compound, symmetry, case, method, remark, result, expt.
wurtzite InP, P63mc, -, GGA-PBEsol, -, calculated band gap 0.66 eV, "InP (P63mc): band gap 1.42 eV (nanostructure, 300 K, photoluminescence)"
Th2SbN2, I4/mmm, -3% biaxial strain in the (001) plane, CHGNet 0.3.0 (machine-learned potential), -, "energy relative to the unstrained cell 16.79 meV/atom; mean in-plane stress, positive in tension -3.975 GPa", -
willemite-II trisilicon tetranitride, -, under biaxial strain of -1.5% in the (001) plane, PW91, -, "energy relative to the unstrained cell 5.110 meV/atom; mean in-plane stress, positive in tension -5.467 GPa", -
TaSi₅C₆, P3m1, -, PET-OMat-S (machine-learned potential), doubtful: the cell is unstable against strain in DFT, bulk modulus 202 GPa, -